Computed values

Compound, Symmetry, Case, Theory, Remark, Result, experiment
SrCaO₂, "Pnma, no. 62", -, r2SCAN+D3(BJ), doubtful: it includes the strain energy of another functional's geometry, formation energy -3.08 eV/atom, -
Mg₅In, "P6̄2m, no. 189", -, PET-MAD-S 1.6 (machine-learned potential), -, volume 22.5 Å³/atom, -
Sn₄SSeTe₂, "Pm, no. 6", at the lattice parameters of Pb₄SSeTe₂, rSCAN, -, calculated smallest direct gap 0.638 eV, -
MgZn₂O₃, "Imm2, no. 44", uniaxial [010] strain of -1%, rigid-ion Morse (force field), -, volume 11.8 Å³/atom, -
BaSrZr₂O₆, "Pmm2, no. 25", uniaxial [001] strain of -1.5%, DFT (LDA), -, calculated band gap 3.16 eV, -
In₃NPAs, "Imm2, no. 44", -, PET-OMAD-S (machine-learned potential), -, volume 22.5 Å³/atom, -
Fe₅W₃, "Im3̄m, no. 229", -, AM05, doubtful: it includes the strain energy of another functional's geometry, formation energy 0.18 eV/atom, -
h-BN, "P6₃/mmc, no. 194", -, rev-vdW-DF2, -, lattice constant a 2.510 Å; lattice constant c 6.548 Å; density 2.307 g/cm³; mean distance to the nearest neighbour 1.449 Å; shortest distance from B to another atom 1.449 Å, "a = 2.507, c = 6.671 Å (hexagonal layered, AA' stacking, 300 K, synchrotron powder XRD), density = 2.3 g/cm³ (hexagonal, theoretical full density)"
VZr₂N₃, "P3̄m1, no. 164", -, PET-OMAD-S (machine-learned potential), -, shear modulus (Hill average) 122.0 GPa; Young's modulus (Hill average) 314.3 GPa; elastic constant C11 383.0 GPa; elastic constant C12 156.3 GPa; elastic constant C13 194.9 GPa; elastic constant C33 366.4 GPa, -
Co₃PdSi₈, "Pmmm, no. 47", -, GFN1-xTB (tight binding), -, lowest optical phonon at the zone centre (negative if imaginary) 44.68 cm⁻¹, -
CoNi₃Si₄, "R3, no. 146", under biaxial strain of -1.5% in the (0001) plane, DFT-PBE, -, density of states within about 0.2 eV of the Fermi level 0.266 states/eV per atom, -
GaAlP₂, "P3m1, no. 156", "-3% [112̄0] uniaxial strain, lateral dimensions fixed", PET-OMat-S+D3(BJ) (machine-learned potential), -, "energy relative to the unstrained cell 9.211 meV/atom; uniaxial stress, positive in tension -4.959 GPa", -
SiO2, P6222, -1.2% biaxial strain in the (0001) plane, DFT-PBEsol, doubtful, hole mass (harmonic mean over directions) 2.309 m_e, -
anatase TiO2, I41/amd, +1.2% uniaxial strain along [001], DFT-PBEsol, -, lowest optical phonon at the zone centre (negative if imaginary) 138.8 cm⁻¹, -
zinc-blende AlAs, F-43m, +0.5% biaxial strain in the (001) plane, GLLB-SC, doubtful: the result may have an error that comes from the set-up or the analysis, electron effective mass 0.34 m_e, "unstrained AlAs (F-43m): electron mass = 0.35 m_e (density-of-states, approximate)"
IrCo2, I4/mcm, -, DFT-PBEsol, -, spin polarisation near the Fermi level -36.52 %; largest spin moment on one atom 1.605 μB, -
B₆N₅P, "P6̄2m, no. 189", -, DFT (LDA), -, volume 9.8 Å³/atom, -
Mg2HgZnO4, P4mm, P4mm order with 57% unlike pairs, DFT-PBE, doubtful, density of states within about 0.4 eV of the Fermi level 0.049 states/eV per atom, -
K₃As₅O₉, "P31m, no. 157", -, DFT-r2SCAN, doubtful, hole mass (harmonic mean over directions) 2.147 m_e, -
BaSrBiCl, "P4/mmm, no. 123", -, DFT-r2SCAN, -, shear modulus (Hill average) 17.53 GPa; Young's modulus (Hill average) 43.70 GPa; elastic constant C11 52.33 GPa; elastic constant C12 24.60 GPa; elastic constant C13 5.78 GPa; elastic constant C33 81.87 GPa, -
Ge₅SiN₈, "I4̄, no. 82", under biaxial strain of -1.5% in the (100) plane, DFT-PBEsol, -, "energy relative to the unstrained cell 3.949 meV/atom; mean in-plane stress, positive in tension -3.736 GPa", -
Sr₂TiSnO₆, "I4/m, no. 87", uniaxial [001] strain of +1.5%, rigid-ion Morse (force field), -, volume 12.8 Å³/atom, -
SnO, "Pmn2₁, no. 31", -, vdW-DF, -, energy relative to the Cmc21 structure -25.03 meV/atom, -
HfMoTe₄, -, "sheet, ε_biax = +1.6% in plane", DFT-PBEsol, -, calculated band gap 0.00 eV, -